Simulation summary

DFT (PBEsol) run on Mg4Sc4ZnCu in Cmmm (remark: doubtful: it relaxed to a cell whose proportions differ from the given one's by over 8%) finished: E_form = -0.14 eV per atom
rVV10 run on Mg2Zn2SSe3 in P3m1 finished: theoretical band gap Eg = 1.25 eV
DFT-LDA run on HgZnS₂ in Pmn2₁, orthorhombic finished: bulk modulus B = 71 GPa
r2SCAN+D3(BJ)-ATM+SOC run on Rh3P3I5Cl in P31m finished: E_form = -0.57 eV per atom
DFT (PBEsol) run on SrAu2ZnAl2 in C2/m finished: density of states within about 0.4 eV of the Fermi energy = 0.338 states/eV per atom, highest Gamma-point phonon wavenumber of the calculated cell = 307.8 cm⁻¹
vdW-DF-cx run on molybdenum tribromide in C2/m, monoclinic finished: magnetization M = 0.00 Bohr magnetons per atom
SCAN run on NbRh4Al5 in P4/mmm, on the lattice of NbNi4Al5 finished: density of states within about 0.2 eV of the Fermi energy = 0.254 states/eV per atom
HSE06+D3 run on Al₂SeSCl₂ in Pm, monoclinic finished: average volume per atom = 25.3 Å³ per atom
DFT-LDA run on rock-salt GaN in Fm-3m, +4.5% biaxial strain in the (110) plane (remark: without LO-TO splitting) finished: highest optical phonon frequency at Γ = 209 cm⁻¹; vs lab value: unstrained GaN (F-43m): highest zone-centre phonon 552 cm⁻¹
PET-OMAD-S+D3(BJ) (machine-learned potential) run on NaK₂I₃ in C2/m, monoclinic finished: average volume per atom = 36.5 Å³ per atom
PET-MAD-S 1.6 (machine-learned potential) run on LiCa₂AgF₆ in R3, rhombohedral (remark: without LO-TO splitting) finished: highest optical phonon frequency at Γ = 417 cm⁻¹
r2SCAN meta-GGA run on YAlC in Cmcm, orthorhombic finished: density of states within about 0.2 eV of the Fermi energy = 0.122 states/eV per atom, direction-averaged Drude plasma frequency = 2.780 eV, (ρλ)_avg over directions = 42.02 10⁻¹⁶ Ω m²
r2SCAN meta-GGA run on BSiPN₄ in R3, rhombohedral, biaxially strained by +4.5% in the (101̄0) plane, cell otherwise fixed finished: static dielectric constant ε0 = 6.7
DFT (PBEsol) run on Sc₄CS₂ in Cmmm, orthorhombic finished: average volume per atom = 17.9 Å³ per atom
r2SCAN meta-GGA run on vanadium digermanide in I4/mmm, tetragonal (remark: without LO-TO splitting) finished: highest optical phonon frequency at Γ = 244 cm⁻¹
HISS run on Nb₅Ga in P2/m, monoclinic finished: lowest optical-branch frequency at the BZ center (negative for an imaginary mode) = 117.9 cm⁻¹
DFT (PBEsol) run on Ba₂SnMnO₆ in Fm3̄m, cubic (remark: not the ground state) finished: lowest optical-branch frequency at the BZ center (negative for an imaginary mode) = 109.0 cm⁻¹
r2SCAN meta-GGA run on antiperovskite Co₃InN finished: magnetization M = 0.67 Bohr magnetons per atom
SCAN run on CsBiS₂ in R3m, rhombohedral finished: E_form = -0.84 eV per atom
HSE06 hybrid DFT run on Ca₃SeC₃ in P6̄m2, hexagonal, under biaxial strain of +2% in the (0001) plane finished: lattice strain Δd/d0 of the (0001) planes = -0.539 %
r2SCAN+rVV10 run on Cu₃Sn in P6₃/mmc, hexagonal, under +0.75% shear between [11̄00] and [112̄0] finished: strain energy = 0.036 meV atom⁻¹, shear stress component = 0.142 GPa
r2SCAN+D3(BJ)-ATM run on Cs₂Rb₂OBr₂ in I4/mmm, tetragonal (remark: doubtful) finished: mh* (harmonic average over directions) = 1.349 m0
r2SCAN meta-GGA run on Au₄SnSiBi₄ in Pm, monoclinic finished: theoretical band gap Eg = 0.00 eV
r2SCAN meta-GGA run on Mo₂CuB₂ in Immm, orthorhombic finished: room-temperature resistivity = 17.0 uOhm cm